Computed values

Experiment gives SiO2 (amorphous) an electron mass of 0.5 m_e (film, tunnelling effective mass, thermally grown thin oxide, Fowler-Nordheim tunnelling). We ran PBE+D3(BJ) on SiO2 [P6222] (-1% biaxial strain in the (11-20) plane) and found that its me* is 0.53 m_e.
When a 2D form of GeSSe is calculated with DFT (PBE) (remark: doubtful), the EA is 6.14 eV.
Measurements on TiCl4 (P21/c) find a volume of 29.62 Å³/atom (150 K, diffraction). When titanium(IV) chloride (TiCl4) [C2/c, no. 15] is calculated with PET-OMat-S+D3(BJ) (machine-learned potential), the volume per atom is 24.7 A^3/atom.
We ran PET-OMat-S (machine-learned potential) on CdHgSSe [P3m1, no. 156] and found that its softest optical mode frequency at q = 0 (negative if unstable) is 31.85 cm-1.